## cassiterite (O2Sn), -0.75% uniaxial strain along [001]
CHGNet 0.3.0+D3(BJ) (machine-learned potential) results
remark: without LO-TO splitting
highest phonon wavenumber at q = 0 (without LO–TO splitting): 647 cm^-1
experiment: unstrained O2Sn (P42/mnm): highest zone-centre phonon 781 cm⁻¹ (Raman)

## hexagonal PTa (P-6m2, no. 187)
optB88-vdW results
Debye temperature from elastic constants: 441.1 K